SrPbTi2O6 (Fm-3m), +2% biaxial strain in the (001) plane
functional: GGA-PBEsol
D_calc: 6.572 g/cm3
average nearest-neighbor distance ⟨dNN⟩: 2.125 Å
distance from oxygen to the closest atom in its first coordination shell: 1.931 Å
distance from oxygen to the furthest atom in its first coordination sphere: 1.995 Å
perpendicular strain ε⊥ along the (001) normal: -1.291 %

rhombohedral CdHgAsBr (R3m)
functional: GGA-PBE
D_calc: 5.856 g/cm3
average nearest-neighbor distance ⟨dNN⟩: 2.686 Å
unit-cell edge length a: 4.562 Å
c lattice constant: 22.08 Å
mean bond length between the Br site and its 4 nearest neighbours: 3.033 Å

orthorhombic CrNbO4 (Cmmm), spins alternating (001) planes
functional: GGA-PBE
D_calc: 5.254 g/cm3
average nearest-neighbor distance ⟨dNN⟩: 1.992 Å

hexagonal VC (P63/mmc), started as NiAs type
functional: LDA
D_calc: 5.848 g/cm3
average nearest-neighbor distance ⟨dNN⟩: 2.078 Å
unit-cell edge length a: 2.857 Å
c lattice constant: 5.059 Å
d_min(V–any atom): 2.078 Å
measured: VC (Fm-3m): density = 5.77 g/cm³ (specific gravity)

monoclinic ordered Mg0.5Zn0.5Te (Cm), Cm order with 54% unlike pairs
functional: GGA-PBE
D_calc: 4.500 g/cm3
average nearest-neighbor distance ⟨dNN⟩: 2.711 Å
unit-cell edge length a: 15.52 Å
unit-cell edge length b: 8.964 Å
c lattice constant: 7.757 Å
lattice parameter β (conventional cell): 109.3 degrees

CdP2 (I4122)
functional: GGA-PBEsol
D_calc: 4.469 g/cm3
average nearest-neighbor distance ⟨dNN⟩: 2.338 Å
unit-cell edge length a: 7.652 Å
c lattice constant: 4.426 Å
mean bond length between the P site and its 4 nearest neighbours: 2.402 Å
measured: a = 7.683, c = 4.46 Å (X-ray diffraction); CdP2 (α, Pna21): density = 4.19 g/cm³ (single crystal, directly measured density)

cubic Mg4GeSiO8 (F-43m)
functional: r²SCAN
D_calc: 3.988 g/cm3
average nearest-neighbor distance ⟨dNN⟩: 1.812 Å
unit-cell edge length a: 8.158 Å
mean bond length between the Ge site and its 4 nearest neighbours: 1.771 Å

MgCd5O6 (Cm)
functional: GGA-PBE
D_calc: 5.840 g/cm3
average nearest-neighbor distance ⟨dNN⟩: 2.147 Å
unit-cell edge length a: 18.88 Å
unit-cell edge length b: 3.588 Å
c lattice constant: 5.728 Å
lattice parameter β (conventional cell): 90.22 degrees